| crystal | space group | system | expt. | functional | remark | calculated band gap [eV] |
|---|---|---|---|---|---|---|
| Sr4HfGe3O12 | P-1 | on the lattice of Ca4HfGe3O12 | - | HSE06 | - | 4.8 |
| SiGeS$_{4}$ | I4$_{1}$/a | - | - | HSE06+D3(BJ) | - | 2.3 |
| Nb$_{3}$SeS$_{8}$ | C2/m | - | - | HISS | - | 0.0 |
| Mg$_{5}$ZnS$_{2}$Te$_{4}$ | P3m1 | - | - | HSE06 | - | 2.5 |
| magnesium tin oxide Mg$_{2}$Sn$_{3}$O$_{8}$ | C2/m | - | - | HSE06 | - | 4.2 |
| Pt-Rh-Cu-Al compound Pt$_{3}$RhCu$_{2}$Al$_{6}$ | I4mm | +2% isotropic strain within the (001) plane | - | r²SCAN+D3(BJ) | - | 0.0 |
| Sc2SbSe | R3m | on the lattice of Sc2SbTe | - | HISS | - | 0.0 |
| Zn-Ga compound ZnGa | R$\bar{3}$m | - | - | PBEsol+SOC | - | 0.0 |
| ZnMg$_{3}$S$_{3}$Se | R3m | - | - | HSE06 | - | 3.3 |
| CdAgPO4 | I-4 | - | - | HSE06 | - | 3.1 |
| V$_{2}$Mo$_{2}$SSe$_{7}$ | P3m1 | - | - | rev-vdW-DF2 | - | 0.0 |
| barium molybdenum sulfide Ba$_{3}$MoS$_{6}$ | C2/m | - | - | HSE06 | - | 0.6 |
| InGa$_{2}$AlAsP$_{3}$ | Cm | - | - | HSE06 | - | 1.9 |
| AsSI | P21/m | - | - | DD-RSH-CAM | - | 2.1 |
| MgTiCuPt | I-4m2 | on the lattice of MgTiIrPt | - | HISS | - | 0.0 |
| Ag$_{2}$CdGeTe$_{2}$Se$_{2}$ | C2 | +0.75% isotropic strain within the (100) plane | - | HSE12 | - | 1.0 |
| zirconium carbide Zr$_{3}$C$_{2}$ | R3m | - | - | HISS | - | 0.0 |
| Sn$_{2}$SSe$_{3}$ | C2/m | - | - | M06-SX | - | 1.2 |
| cesium silver rhodium fluoride Cs$_{2}$AgRhF$_{6}$ | Fm$\bar{3}$m | - | - | PBE0 | - | 4.3 |
| rock-salt CdS | Fm-3m | +3% biaxial strain in the (111) plane | unstrained CdS (hexagonal, P63mc): band gap = 2.42 eV | r2SCAN | - | 0.6 |
| zincblende SiGe | - | at a pressure of 1.5 GPa | Si0.5Ge0.5 (alloy, amorphous): optical gap = 1.45 eV (film, hydrogenated a-Si,Ge:H, about 50 at.% Ge, glow discharge, Tauc plot) | PBE0-1/3 | - | 2.2 |
| beryllium lithium vanadium oxide BeLiVO$_{4}$ | I$\bar{4}$ | +2.25% isotropic strain within the (100) plane | - | DD-RSH-CAM | - | 7.5 |
| Cd5OSe4 | I-4m2 | on the lattice of Cd5OS4 | - | RS-DDH | - | 1.4 |
| Zr2TiNb6 | Fmmm | at 6 GPa | - | HSE06 | - | 0.0 |
| NaSrSCl | R3m | - | - | HSE06 | - | 4.3 |
| tin chloride SnCl$_{3}$ | C2/m | at a pressure of 2 GPa | - | PBEsol+D3 | doubtful: the cells may differ in a second way, such as a distortion that only some of them made, so their differences needn't come from the stated change | 1.8 |
| PbSe | P21/m | at 1.5 GPa | PbSe (Fm-3m) at ambient pressure: band gap = 0.28 eV (direct) | PBEsol | doubtful: the gap is so narrow that the bands may be crossed or inverted | 0.1 |
| Nb2AlC | R3m | - | Nb2AlC (P63/mmc): band gap = 0 eV (a metal, no gap) | HSE06 | - | 0.0 |
| Nb-Cr-Mn compound Nb$_{2}$CrMn | Fm$\bar{3}$m | ε_[001] = -2%, uniaxial | - | HISS | - | 0.0 |
| magnesium hafnium zirconium nitride Mg$_{2}$HfZrN$_{4}$ | P2/m | +2.4% isotropic strain within the (010) plane | - | HSE06 | - | 2.0 |
| CsPb2F5 | I4/mmm | +1.6% uniaxial strain along [100], other dimensions held | - | DD-r²SCANH | - | 6.5 |
| BeHgS2 | P-4m2 | - | - | PBEsol | - | 1.1 |